- zinc blende magnesium selenide: r2SCAN meta-GGA bulk modulus 50 GPa [experiment: MgSe (Fm-3m): bulk modulus 62.8 GPa (powder, energy-dispersive X-ray diffraction under pressure)]
- Be2Ge2P3Sb (space group C2, no. 5): PET-OMat-S (machine-learned potential) bulk modulus 71 GPa
- half-Heusler CoTiAs (space group F-43m, no. 216): PET-OMAD-S (machine-learned potential) bulk modulus 146 GPa
- Ga3AlY4O12 (space group P-1, no. 2): MACE-MPA-0+D3(BJ) (machine-learned potential) bulk modulus 191 GPa
- Sn2ZrO6 (space group P-31m, no. 162): DFT (PBEsol) bulk modulus 193 GPa
- LaBa3O4 (space group C2/m, no. 12): DFT (PBEsol) bulk modulus 86 GPa
- TiMoNiAl (space group F-43m): optB88-vdW bulk modulus 163 GPa
- VNiAs (space group P-62m): DFT (PBEsol) bulk modulus 201 GPa
- Nb2TaSi2 (space group P4/mbm, no. 127): DFT (PBEsol) bulk modulus 212 GPa
- ZnBeS2 (space group I-42d, no. 122): PET-MAD-S 1.6 (machine-learned potential) bulk modulus 83 GPa
- Mg2AlNO2 (space group Cmc21): DFT (PBEsol) bulk modulus 138 GPa
- SnPtBaGe2 (space group I4mm, no. 107): DFT (PBEsol) bulk modulus 82 GPa
- AuRhHf2 (space group P4/mmm, no. 123): PET-OMAD-S (machine-learned potential) (remark: doubtful: it relaxed to a cell whose proportions differ from the given one's by over 8%) bulk modulus 152 GPa
- CuTa2 (space group P2_1/m, no. 11): DFT (PBEsol) bulk modulus 193 GPa
- TaNaCs2Se4 (space group I-42m, no. 121): DFT (PBEsol) bulk modulus 16 GPa
- NiMoHf2 (space group P4/mmm, no. 123): DFT (PBEsol) bulk modulus 165 GPa